Computed values

According to PBE0@PBE, BC₂P [No. 17] (-3.6% uniaxial strain along [100], other dimensions held) has a calculated energy gap of 2.29 eV. According to SevenNet-l3i5+D3(BJ) (machine-learned potential), TiO2 [P3221] has an average volume per atom of 16.9 Å³ per atom. In experiments on TiO2 (P42/mnm), the volume is 10.39 Å³/atom (diffraction). At the DFT (PBE) level, enargite Cu₃AsS₄ (+1.5% biaxial strain in the (001) plane, other dimensions held) shows an E_strain of 3.288 meV per atom and an average of the two in-plane principal stresses (tension taken as positive) of 2.404 GPa. At the HSE06 hybrid DFT level, Cs₂PdI₆ [No. 225] (-2% uniaxial strain along [110]) shows a calculated minimum direct band gap of 0.395 eV. At the r2SCAN meta-GGA level, GeSi₃O₈ [No. 71] shows an effective mass of electrons of 0.40 m_e. At the LDA (VWN) level, Sc₂InAlN₄ [No. 10] (-2% biaxial strain in the (010) plane) shows a calculated energy gap of 1.32 eV. According to SCAN, vacancy-ordered double perovskite Cs₂PtCl₆ (-0.5% uniaxial strain along [111]) has an average volume per atom of 29.8 Å³ per atom. Experimentally, unstrained Cs2PtCl6 (Fm-3m) has a volume of 29.35 Å³/atom (diffraction). According to r2SCAN+rVV10, In₄C₂Ge [No. 160] has a DOS within ~0.2 eV of EF of 0.283 states/eV per atom.